At the HSEsol level, SnPb$_{3}$S$_{3}$Se (Pmmm, #47) shows an atomic volume of 26 A^3/atom. At the HSE06 level, the titanium silver boride Ti$_{2}$AgB$_{2}$ (Cmmm, #65) shows an atomic volume of 12 A^3/atom. At the r2SCAN level, Mg$_{2}$Sn$_{3}$S$_{3}$Se$_{2}$ (R$\bar{3}$m, #166) shows a formation energy from the elements of -0.8 eV/atom. According to r2SCAN, the magnesium cadmium mercury selenide MgCd$_{2}$HgSe$_{4}$ (P3m1, #156) (remark: without LO-TO splitting) has a highest Γ-point phonon frequency of 289 cm^-1. According to PBEsol, silver gallium selenide (P$\bar{4}$m2, #115) has a formation energy from the elements of -0.4 eV/atom. In the lab, AgGaSe2 (I-42d) shows a formation enthalpy of -239.4 kJ/mol (298 K, EMF). According to PET-OMat-S (machine-learned potential), intermetallic WNi$_{6}$Zn (P4/mmm, #123) ((001) biaxial strain, ε = +2%) (remark: without LO-TO splitting) has a highest Γ-point phonon frequency of 272 cm^-1. At the HSEsol level, scheelite-type yttrium orthovanadate (I4$_{1}$/a, #88) (remark: without LO-TO splitting) shows a highest Γ-point phonon frequency of 889 cm^-1. Measurements on it find a highest zone-centre phonon of 828 cm⁻¹ (Raman scattering). According to optB88-vdW, LaPdSiN (P4/nmm, #129) has a density of states N(E) averaged over approximately E$_{F}$ ± 0.2 eV of 0.418 states/eV per atom. At the r²SCAN+SOC level, intermetallic YZrInAl (P4mm, #99) shows a density of states N(E) averaged over approximately E$_{F}$ ± 0.2 eV of 0.728 states/eV per atom. At the PBEsol level, InAl$_{2}$NP$_{2}$ (I$\bar{4}$m2, #119) (uniaxial strain ε = -1.5% along [001]) shows an atomic volume of 18 A^3/atom. According to PBEsol, the magnesium beryllium sulfide MgBe$_{2}$S$_{3}$ (Cc, #9) has a low-frequency dielectric constant of 8. According to r2SCAN, TaAlN (P4/nmm) has a density of states N(E) averaged over approximately E$_{F}$ ± 0.2 eV of 0.365 states/eV per atom. At the AM05 level, Hf$_{3}$Ti$_{3}$MoW$_{2}$Cu$_{3}$ (Imm2, #44) (remark: doubtful: it includes the strain energy of another functional's geometry) shows an E$_{mix}$ (ref. HfTiMoCu and HfTiWCu, both F$\bar{4}$3m) of -1.02 meV atom⁻¹. At the DD-RSH-CAM level, AlB$_{2}$As$_{3}$ (P3m1, #156) shows a calculated E$_{g}$ of 1.0 eV. At the HSE06 level, PdInNiSn2 (P3m1) shows a K$_{0}$ of 96 GPa. According to rVV10, SnGe$_{2}$SeTe$_{2}$ (P3m1, #156) has an atomic volume of 29 A^3/atom. At the r2SCAN level, the lanthanum zirconium arsenide LaZrAs$_{2}$ (R$\bar{3}$m, #166) shows an atomic volume of 24 A^3/atom. At the r²SCAN+rVV10 level, NiBiSe (Pmn21) shows a formation energy from the elements of -0.3 eV/atom. According to MACE-MPA-0 (machine-learned potential), MgTiO3 (Cmc21) has an atomic volume of 11 A^3/atom. As measured, MgTiO3 (R-3) has a volume of 10.25 Å³/atom (diffraction). At the PBEsol level, RuO2 (P42/mnm) (-1.5% biaxial strain in the (001) plane) shows a calculated E$_{g}$ of 0.0 eV. In the lab, unstrained RuO2 (P42/mnm) shows a band gap of 0 eV (a metal, no gap). At the LDA level, CsKLi2S2 (P4mm) (on the lattice of CsKLi2Se2) shows a calculated minimum direct energy gap of 2.391 eV. According to r2SCAN, ferroelectric LiTaO3 (R3c) (+1.6% biaxial strain in the (10-10) plane, other dimensions held) (remark: without LO-TO splitting) has a highest Γ-point phonon frequency of 903 cm^-1. According to r²SCAN+D3(BJ), the niobium vanadium sulfide Nb$_{3}$VS$_{10}$ (Pm, #6) has an atomic volume of 22 A^3/atom. At the MACE-MPA-0 (machine-learned potential) level, Sc2HfCu (P4/mmm) (+1% uniaxial strain along [001], other dimensions held) (remark: without LO-TO splitting) shows a highest Γ-point phonon frequency of 168 cm^-1. At the PET-MAD-S 1.6 (machine-learned potential) level, ordered Mg$_{0.5}$Zn$_{0.5}$O (Pmmn, #59) ((100) biaxial strain, ε = +2%) shows an isotropic average of the lattice thermal conductivity tensor at 300 K of 8.517 W/mK and an isotropic average of the lattice thermal conductivity tensor at 300 K in the absence of isotopic disorder of 8.622 W/mK. At the PBEsol level, In$_{2}$GeTe (I$\bar{4}$2d, #122) ((001) biaxial strain, ε = +1.6%) shows an atomic volume of 33 A^3/atom. At the TASK level, the lithium lanthanum ruthenium oxide LiLa$_{2}$RuO$_{6}$ (C2/m, #12) (remark: not the ground state) shows a harmonic mean of the directional hole effective masses of 2.150 m_0 and a maximum atom-resolved spin moment of 2.089 Bohr magnetons. When LiLa2RuO6 (P21/c) is measured, the ordered moment is 2.2 μB (powder, for Ru, neutron diffraction). At the r2SCAN level, intermetallic Ti$_{5}$Mo (P$\bar{3}$m1, #164) shows a density of states N(E) averaged over approximately E$_{F}$ ± 0.2 eV of 1.807 states/eV per atom, a free-carrier plasma energy averaged over all directions of 3.917 eV, an intraband plasma frequency ω$_{p}$ (E ∥ ab) of 3.837 eV, a c-axis unscreened plasma energy of 4.072 eV, a direction-averaged ρλ of 8.127 10⁻¹⁶ Ω m² and a product of resistivity and electron mean free path in the ab plane of 8.555 10⁻¹⁶ Ω m². According to PBEsol, intermetallic Hf$_{6}$Mn$_{3}$NiIr$_{2}$ (Immm, #71) has a K$_{0}$ of 194 GPa. According to r2SCAN, intermetallic SrPdZn$_{3}$ (I4mm, #107) has a density of states N(E) averaged over approximately E$_{F}$ ± 0.2 eV of 0.424 states/eV per atom, a free-carrier plasma energy averaged over all directions of 5.785 eV, an intraband plasma frequency ω$_{p}$ (E ∥ ab) of 6.254 eV, a c-axis unscreened plasma energy of 4.708 eV, a direction-averaged ρλ of 12.38 10⁻¹⁶ Ω m² and a product of resistivity and electron mean free path in the ab plane of 10.60 10⁻¹⁶ Ω m². At the PBEsol level, intermetallic SrCo$_{2}$In$_{2}$ (I4/mmm, #139) shows an atomic volume of 20 A^3/atom. At the HISS level, zinc aluminum selenide (I$\bar{4}$2m, #121) (+2% biaxial strain parallel to (110), zero out-of-plane strain) shows a calculated E$_{g}$ of 3.3 eV. Experiment gives ZnAl2Se4 (I-4) a band gap of 3.52 eV (at 13 K, by optical spectroscopy, on a single crystal).